[PBEsol] Hf2Si2PI [P4mm]: density of states N(E) averaged over approximately EF ± 0.4 eV = 0.286 states/eV per atom
[PBEsol+D3(BJ)] coesite (silicon dioxide) [C2/c], B incorporated on the Si sublattice (B_Si) (site 2 of 2), 1 in 8: net μ_spin per cell = 1 μB, maximum site-projected spin moment = 0.222 μB
[HSE06@PBE] Zn2SSe [R3m], (11-20) facet, 5.8 Å film: calculated Eg (direct) = 3.271 eV
[MACE-MPA-0 (machine-learned potential)] fluorite-type cobalt disilicide, Ni incorporated on the Co sublattice (Ni_Co), 1 in 8: ΔE_sub = 0.15 eV
[r2SCAN+D3(BJ)] cadmium(II) oxide (CdO) [F-43m], (110) facet, 10.7 Å film: EA = 5.28 eV
[LDA] WMo5 [P2/m], (100) facet, 8.1 Å film: workfunction = 3.87 eV
[PBE+D3(BJ)] beta-titanium(III) chloride [P6_3/mcm] (remark: doubtful): density of states N(E) averaged over approximately EF ± 0.4 eV = 0.493 states/eV per atom, near-EF spin polarization = 15.19 %
[optB86b-vdW] AlSb [F-43m], (110) surface, 4.4 Å film: ionization energy = 5.25 eV; vs observed: ionisation energy = 5.22 eV (single crystal, (110) face, 2e+17 carriers per cm³, 300 K, p-type, photoemission threshold)
[PBE] aluminium oxide (Al2O3) [Pnnm], P incorporated on the O sublattice (P_O) (2-fold site), 8.33% P: a = 4.704 angstrom, b = 9.975 angstrom, unit-cell parameter c = 3.023 angstrom, average bond length at the dopant site (2 nearest neighbors) = 2.269 angstrom, atomic volume change ΔΩ/Ω0 = 2.622 %
[revPBE] cubic argentous oxide [Pn-3m], (111) facet, 8.2 Å film: ionization energy = 4.99 eV
[r2SCAN+D3(BJ)] 3R-MoS2 [R3m], sheet, 1 layer (remark: doubtful): hole effective mass mh* harmonically averaged over directions = 2.839 m_e
[PBE] Pt2GeSi [Pmc21], (010) surface, 12.2 Å film: workfunction = 4.63 eV
[PBE] Sn4Si3GeO16 [Imm2], neutral O vacancy (V_O) (site 6 of 8), 24-atom cell, from the pure elements (remark: doubtful): E_f = 3.78 eV
[PBE] zinc blende boron arsenide, (110) facet, 16.9 Å film: calculated E_gap = 0.27 eV; vs observed: BAs (cubic, F-43m): band gap = 2.1 eV (single crystal, (110) face, approximate, interior of cleaved surface, p-type, possible tip-induced band bending, scanning tunnelling spectroscopy)
[optB86b-vdW] NbWO4 [I-4m2]: density of states N(E) averaged over approximately EF ± 0.2 eV = 0.247 states/eV per atom
[PBEsol] LiBC5 [Amm2], (010) facet, 3.8 Å film (remark: doubtful: it includes the strain energy of another functional's geometry): E_surf = 3.72 J/m^2
[RPBE] rock-salt ZrC [Fm-3m]: density of states N(E) averaged over approximately EF ± 0.2 eV = 0.153 states/eV per atom, average band velocity magnitude at EF = 5.624 10⁵ m/s
[PBE] zirconium titanate (ZrTiO4) [Pc], (010) facet, 5.0 Å film: calculated E_gap = 3.19 eV; vs observed: bulk ZrTiO4 (alloy, Pbcn): band gap = 3.65 eV (diffuse reflectance at room temperature)
[r2SCANh] GeSi2N4 [R3m], C incorporated on the N sublattice (C_N) (site 4 of 4), 1 in 16 (remark: doubtful: the moment doesn't fit the electron count, so bands are partly filled on this k-mesh): calculated largest energy gap near the Fermi level = 2.058 eV, calculated occupied-unoccupied gap = 0.000 eV, net μ_spin per cell = 0.778 μB, maximum site-projected spin moment = 0.284 μB
[r2SCAN] KNa2AsO4 [I-42m], Sn substituting for As, 1 in 4: a = 5.770 angstrom, unit-cell parameter c = 7.382 angstrom, average bond length at the dopant site (4 nearest neighbors) = 1.953 angstrom, atomic volume change ΔΩ/Ω0 = 3.348 %
[r2SCAN+D3(BJ)] CdCl2 [R-3m], sheet, 2 layers: EA = 3.90 eV
[LDA] Zn3In2S6 [P3m1], Cu incorporated on the Zn sublattice (Cu_Zn) (site 3 of 3), 1 in 9 (remark: doubtful: it includes the strain energy of another functional's geometry): ΔE_sub = 0.70 eV
[SevenNet-l3i5 (machine-learned potential)] Lu3GaO6 [R-3]: volume per atom = 12.9 A^3/atom
[PBE] W3Ag [Cmmm], (010) facet, 8.8 Å film: workfunction = 4.73 eV
[r2SCAN] titania-II [Pbcn], neutral Ti vacancy (V_Ti), 24-atom cell: calculated largest energy gap near the Fermi level = 1.503 eV, calculated occupied-unoccupied gap = 0.298 eV; vs observed: TiO2 (Pbcn): band gap = 3.18 eV (powder, nanostructure, valence-loss EELS and UV-VIS diffuse reflectance)
[HSE06] WCrSe4 [P-6m2], Br substituting for Se (next to 3 W), 1 in 16 (remark: doubtful: the moment doesn't fit the electron count, so bands are partly filled on this k-mesh): calculated occupied-unoccupied gap = 0.000 eV, net μ_spin per cell = 3.5 μB, maximum site-projected spin moment = 2.833 μB
[PBEsol] BaSnO2 [P2_1/c]: volume per atom = 19.4 A^3/atom
[PBEsol] TaNbW2Mo2 [Amm2], (010) facet, 4.5 Å film: E_surf = 3.05 J/m^2
[MS2] CaPd2As2 [I4/mmm], neutral As-on-Pd antisite defect (As_Pd), 25-atom cell, from the pure elements (remark: doubtful: it includes the strain energy of another functional's geometry): E_f = 2.00 eV
[r2SCAN] CoCuSn2 [P-3m1], (10-10) facet, 10.3 Å film: workfunction = 4.39 eV
[PBEsol] cubic double perovskite strontium zinc tungstate: volume per atom = 12.4 A^3/atom; vs observed: volume = 12.59 Å³/atom (diffraction)
[PBEsol] ThNi, (100) film, about 14 Å thick, with Hf for the outermost Th: average nearest-neighbor distance = 2.660 angstrom, thickness d from the bottommost to the topmost atom = 12.02 angstrom, shortest interatomic distance between a substituted site and the remainder of the film = 2.509 angstrom